First-principles data

[SevenNet-l3i5+D3(BJ) (machine-learned potential)] Sn2SSe3 (space group P3m1): E_f = -0.41 eV atom⁻¹
[DFT-LDA] stannic sulfide, 2D sheet, parallel-stacked bilayer, S on top of S: VBM depth below vacuum = 6.91 eV
[DFT-LDA] romarchite (tin(II) oxide): volume per atom = 16.9 A^3/atom [lab value: volume = 17.48 Å³/atom (diffraction)]
[GGA-PBEsol] BaAgBi (space group #194): G_Hill = 24.77 GPa, aggregate Young's modulus Y (VRH) = 61.47 GPa, elastic modulus C11 = 94.09 GPa, elastic modulus C12 = 35.80 GPa, elastic modulus C13 = 20.90 GPa, elastic modulus C33 = 44.10 GPa